First-principles data

We ran PET-OMat-S (machine-learned potential) on NiRu2Cu5 in Pmmm and found that its volume per atom is 12.3 Å3/atom. We ran GFN1-xTB (tight binding) on 1T-niobium disulfide in P-3m1 and found that its volume per atom is 15.3 Å3/atom. When Al4Ga2N3As3 in Cm is calculated with MACE-MPA-0 (machine-learned potential) (remark: doubtful: it relaxed to a cell whose proportions differ from the given one's by over 8%), the volume per atom is 16.2 Å3/atom. When BiSrCs in P4/nmm is calculated with PET-OMat-S (machine-learned potential), the volume per atom is 51.6 Å3/atom. When CSn4 in I41/amd is calculated with HSEsol, the volume per atom is 25.7 Å3/atom. When ruthenium (Ru) is calculated with r2SCAN, the volume per atom is 13.5 Å3/atom. Experimentally, it has a volume of 13.55 Å³/atom (diffraction). We ran r2SCAN on V2GeO6 in C2/m (FM ordering) and found that its volume per atom is 10.2 Å3/atom. We ran AM05 on NaBrF6 in R-3m and found that its volume per atom is 14.5 Å3/atom. When Ca2ZnIn2 in C2/m is calculated with HSE06, the volume per atom is 27.3 Å3/atom. We ran PET-OMat-S+D3(BJ) (machine-learned potential) on C26H16O2 in P21/c (at 1 GPa) and found that its volume per atom is 9.1 Å3/atom. Experiment gives C26H16O2 (P21/c) at ambient pressure a volume of 10.26 Å³/atom (296 K, diffraction). When Rh5Hf in Cmmm is calculated with PBEsol, the volume per atom is 14.4 Å3/atom. We ran EAM (force field) on Mo3W4 in I4/mmm ([110] axis strained uniaxially by -1%) and found that its volume per atom is 15.8 Å3/atom. When Ag2BaAs2 in I4/mmm (at 4 GPa) is calculated with SevenNet-l3i5 (machine-learned potential), the volume per atom is 22.7 Å3/atom. Experiment gives Ag2BaAs2 (I4/mmm) at ambient pressure a volume of 23.02 Å³/atom (295 K, diffraction). We ran SevenNet-0 (machine-learned potential) on Fe5Co4Si3 in Imm2 and found that its volume per atom is 11.1 Å3/atom. When Al5Ni4Ru in P3m1 (at 2 GPa) is calculated with HSE06, the volume per atom is 12.8 Å3/atom. We ran MACE-MPA-0 (machine-learned potential) on TiCo6Ge6 in P6/mmm and found that its volume per atom is 13.1 Å3/atom. When Cd3ZnSe2Te2 in R3m is calculated with r2SCAN, the volume per atom is 30.3 Å3/atom. We ran r2SCAN on SnAg2SrS4 in I222 ([010] axis strained uniaxially by -0.8%) and found that its volume per atom is 24.0 Å3/atom. When PbZrSe3 in Amm2 is calculated with r2SCAN, the volume per atom is 29.9 Å3/atom. We ran SevenNet-0 (machine-learned potential) on Ba2CaRuSe6 in I4/m (+2.4% biaxial strain in the (001) plane) and found that its volume per atom is 29.2 Å3/atom. When SrRh2Se6 in P-31m is calculated with r²SCAN-L, the volume per atom is 23.9 Å3/atom. We ran PET-OMAD-S (machine-learned potential) on PbHgCu2S3Se in Cm and found that its volume per atom is 22.4 Å3/atom. We ran PET-OMAD-S+D3(BJ) (machine-learned potential) on CH3N3O2S in P-1 ([001] axis strained uniaxially by +3%) and found that its volume per atom is 11.1 Å3/atom. In the lab, unstrained CH3N3O2S (P-1) shows a volume of 11.45 Å³/atom (120 K, diffraction). When GaCuPd2 in P4/mmm (biaxial ε_∥ = +0.8%, (001) plane) is calculated with HISS, the volume per atom is 13.9 Å3/atom.